Computed values

TiW2 (Fmmm), (100) surface, 6.3 Å film; DFT-PBE; N(E) within ~0.2 eV of E_F 1.256 states/eV per atom
Zn5S3Se2 (11-20) (R3m, no. 160), 5.8 Å slab; DFT-PBEsol; conduction band minimum below the vacuum level 3.6 eV
Fe2CoMn (P4/mmm, no. 123); DFT-PBEsol; unit-cell edge length a 2.768 angstrom; unit cell dimension c 5.651 angstrom; crystallographic density D_x 8.653 g cm⁻³; avg. NN distance r_NN 2.411 angstrom; shortest nearest-neighbor distance 2.409 angstrom
ZrGeO4 (P4/nbm), Bi substituting for Ge, 1 in 4; PBEsol0; calculated largest gap near E_F 2.463 eV; calculated energy gap between occupied and unoccupied states 1.662 eV; net spin magnetisation per cell 1 Bohr magnetons; highest spin magnetic moment among all atomic sites 0.145 Bohr magnetons
δ′-NbN (11-20), 6.0 Å slab; DFT-PBE; avg. NN distance r_NN 2.077 angstrom; geometric slab thickness excluding atomic radii 4.393 angstrom; shortest nearest-neighbor distance 2.016 angstrom
MgCdZnTe3 (11-20) (P3m1, no. 156), 6.8 Å slab; PBE0@PBE; calculated minimum direct energy gap 3.246 eV
β-HgS (F-43m); Stillinger-Weber (force field); K_0 69 GPa; vs experiment: HgS (cinnabar, P3121): bulk modulus = 19.4 GPa (powder, compressibility data)
Si2CGe (I-42d, no. 122); DFT (LDA) (remark: doubtful: it includes the strain energy of another functional's geometry); heat of formation 0.1 eV per atom